Computed values

When In2Ga2Sb3P in R3m (+3% uniaxial deformation along [11-20]) is calculated with r2SCAN+D4 (remark: doubtful: so small a gap may close between the k-points), the calculated E_gap is 0.03 eV.
We ran PBE+D3(BJ) on C5Si7 in P3m1 (under 6 GPa pressure) and found that its calculated E_gap is 0.00 eV.
When Sb4SeTe5 in C2/m is calculated with HSE06@PBE (remark: doubtful: the step to a band edge, which was taken from another method's bands, may not hold here), the calculated E_gap is 0.00 eV.
We ran BLYP on RhCuAl2 in P4mm (under biaxial strain of -2% in the (001) plane) and found that its calculated E_gap is 0.00 eV.
When SrVSb2 in I4/mmm (+1% biaxial strain parallel to (110), zero out-of-plane strain) is calculated with DFT (PBEsol), the calculated E_gap is 0.00 eV.
When NaKNiF4 in I4mm (under biaxial strain of +2.4% in the (001) plane) is calculated with HSE03 (remark: doubtful: the step to a band edge, which was taken from another method's bands, may not hold here), the calculated E_gap is 5.24 eV.
In the lab, GaP (F-43m) shows a band gap of 2.26 eV (cubic, 300 K). We ran HSE03 on zinc-blende gallium monophosphide and found that its calculated E_gap is 2.10 eV.
We ran SCAN on Zn4S3O in Cm and found that its calculated E_gap is 1.16 eV.
We ran WC on MgHg2S3 in P3m1 and found that its calculated E_gap is 0.19 eV.
When unstrained BaTiO3 (tetragonal, P4mm) is measured, the band gap is 3.3 eV. We ran PBE0 on orthorhombic perovskite barium metatitanate (+3% uniaxial deformation along [010]) and found that its calculated E_gap is 4.51 eV.
We ran DFT-LDA on Ta2VC3 in Immm (-1.5% biaxial strain in the (100) plane) and found that its calculated E_gap is 0.00 eV.
We ran DFT (PBEsol) on HfTaO4 in R-3m and found that its calculated E_gap is 0.00 eV.
In experiments on unstrained PtSn4 (orthorhombic PtSn4 type, Ccce), the band gap is 0 eV (metallic, no gap). We ran r2SCAN meta-GGA on PtSn4 in Ccce (under biaxial strain of -1.2% in the (001) plane) and found that its calculated E_gap is 0.00 eV.
We ran rVV10 on Ni6BGa2 in P-62m and found that its calculated E_gap is 0.00 eV.
When CoZnO2 in Cm (-2% biaxial strain in the (001) plane) is calculated with DFT (PBEsol), the calculated E_gap is 0.00 eV.
When grattarolaite (Fe3PO7) in R3m (-2.25% biaxial strain parallel to (0001), zero out-of-plane strain) is calculated with DFT (PBEsol) (remark: not the ground state; doubtful: the gap is so narrow that the bands may be crossed or inverted), the calculated E_gap is 0.03 eV.
Measurements on WO3 (P21/c) find a band gap of 2.62 eV. When ReO3-type tungstia is calculated with B3PW91, the calculated E_gap is 1.89 eV.
When Pb2HfTiO6 in P4mm (-0.75% biaxial strain in the (100) plane) is calculated with r2SCANh, the calculated E_gap is 3.53 eV.
We ran PBE0@PBE on aluminium monoxycarbide (Al2CO) in P-6m2 and found that its calculated E_gap is 3.63 eV.
When LiNb2O5 in Pnma is calculated with HSEsol (remark: doubtful: a missing or small moment may come from starting with too little spin, or none), the calculated E_gap is 0.00 eV.
We ran r2SCAN meta-GGA on InAl2NAs2 in Imm2 (remark: doubtful: the gap is so narrow that the bands may be crossed or inverted) and found that its calculated E_gap is 0.14 eV.
When PtNi3Ge4 in P4/mmm (under 10 GPa pressure) is calculated with DFT (PBEsol), the calculated E_gap is 0.00 eV.
Measurements on Si0.5Ge0.5 (alloy, amorphous) find an optical gap of 1.45 eV (film, hydrogenated a-Si,Ge:H, about 50 at.% Ge, glow discharge, Tauc plot). When wurtzite SiGe in P63mc (-2.4% uniaxial strain along [0001]) is calculated with DFT (PBE) (remark: doubtful: the gap is so narrow that the bands may be crossed or inverted), the calculated E_gap is 0.14 eV.
As measured, unstrained CdCl2 (R-3m) has a band gap of 6.4 eV (single crystal, near-normal-incidence reflectance). When cadmium dichloride (CdCl2) in R-3m (under biaxial strain of +0.75% in the (0001) plane) is calculated with HSE06 hybrid DFT, the calculated E_gap is 4.51 eV.